DFT results

Crystal & Space group & Case & measured & Functional & Result \\
\hline
Mg₂PdCd₂ intermetallic & I4/mmm & (2 1 1) surface plane & - & DFT (r2SCAN) & vacuum work function 3.86 eV \\
Ca2Pd2Si & Fdd2 & - & - & DFT-LDA & bulk modulus B_0 75 GPa \\
IrSn2 & Fm-3m & - & volume = 21.22 Å³/atom (diffraction) & DFT (r2SCAN) & atomic volume 21.5 Å³ per atom \\
GdBiO3 & R-3 & - & - & hybrid DFT (HSE06) & atomic volume 16.1 Å³ per atom \\